DFT results

[r²SCAN+D3(BJ)] IrRh2P3I5Cl [Cm, monoclinic]: formation energy = -0.5 eV/atom
[r²SCAN+rVV10] Ti2PtS3Se3 [P3m1] (remark: doubtful: it includes the strain energy of another functional's geometry): formation energy = -1.1 eV/atom
[AM05] NaK3Br4 [Cmmm] (remark: doubtful: it includes the strain energy of another functional's geometry): formation energy = -1.7 eV/atom
[r2SCAN] Rh3PtGa2 [P-3m1]: formation energy = -0.5 eV/atom
[LAK] cesium lithium cadmium sulfide (CsLiCdS2) [I-4m2, tetragonal]: formation energy = -1.3 eV/atom
[r²SCAN+rVV10] intermetallic AuCu [Pm-3m, cubic]: formation energy = 0.0 eV/atom; vs experimental value: AuCu (P4/mmm): formation enthalpy -18 kJ/mol (at 320 K, by liquid tin solution calorimetry)
[PBEsol] K3Br2ClF6 [C2/m, monoclinic]: formation energy = -1.8 eV/atom
[PET-OMAD-S (machine-learned potential)] HgSn4SeTe4 [I4mm, tetragonal]: formation energy = -0.3 eV/atom
[r²SCAN+rVV10] CsHSe [Pm, monoclinic]: formation energy = -0.9 eV/atom; vs experimental value: CsHSe (Pm-3m): formation enthalpy -36.7 kcal/mol (298 K)
[PBEsol] HgCd3SeTe3 [R3m]: formation energy = -0.3 eV/atom
[r²SCAN+D3(BJ)] AlAsSiSe [P3m1, trigonal]: formation energy = -0.5 eV/atom
[LAK] zirconium silicide (ZrSi) [Cmcm, orthorhombic] (remark: doubtful: it includes the strain energy of another functional's geometry): formation energy = -0.5 eV/atom; vs experimental value: ZrSi (FeB type, Pnma): formation enthalpy -0.802 eV/atom (298 K)